DFT results

According to r2SCAN+U, kieserite-type NiSeO4·H2O has a shear modulus G of 30 GPa and a modulus of elasticity of 76 GPa.
According to r2SCAN, Ni47Cu16Sn (I4/mmm) has a shear modulus G of 84 GPa and a modulus of elasticity of 221 GPa.
At the r2SCAN level, ScPt2Si (Pnma) shows a shear modulus G of 68 GPa and a modulus of elasticity of 181 GPa.
According to r2SCAN, Co13Ni16 (I-43m) has a shear modulus G of 62 GPa and a modulus of elasticity of 171 GPa.
At the r2SCAN level, Sc3As2S (P-3m1) shows a shear modulus G of 65 GPa and a modulus of elasticity of 159 GPa.
At the r2SCAN level, CuAs2O6 (C2/m) shows a shear modulus G of 57 GPa and a modulus of elasticity of 152 GPa.
At the r2SCAN level, Ti (Fm-3m) shows a shear modulus G of 34 GPa and a modulus of elasticity of 90 GPa. As measured, Ti (P63/mmc) has a shear modulus of 44 GPa. As measured, Ti (hcp, P63/mmc) has a Young's modulus of 120 GPa.
According to r2SCAN, SrCu3Ru4O12 (Im-3) has a shear modulus G of 101 GPa and a modulus of elasticity of 266 GPa.
At the r2SCAN level, Sc2HfN3 (P-3m1) shows a shear modulus G of 181 GPa and a modulus of elasticity of 431 GPa.
At the r2SCAN level, Ag3NbSe4 (P-43m) shows a shear modulus G of 10 GPa and a modulus of elasticity of 27 GPa.
According to r2SCAN+rVV10, LiGaS2 (lithium thiogallate) (I-42d) has a shear modulus G of 24 GPa and a modulus of elasticity of 62 GPa.
According to r2SCAN, Al8Ge (I4/mmm) has a shear modulus G of 31 GPa and a modulus of elasticity of 84 GPa.
At the r2SCAN+U level, Ag2MgMnO4 (P2/m) shows a shear modulus G of 48 GPa and a modulus of elasticity of 129 GPa.
According to r2SCAN, Co10AlB3 (Fm-3m) has a shear modulus G of 83 GPa and a modulus of elasticity of 222 GPa.
According to r2SCAN+rVV10, β-arsenic telluride (R-3m) has a shear modulus G of 23 GPa and a modulus of elasticity of 55 GPa.
At the r2SCAN level, Y2MgGa2 (P4/mbm) shows a shear modulus G of 45 GPa and a modulus of elasticity of 111 GPa.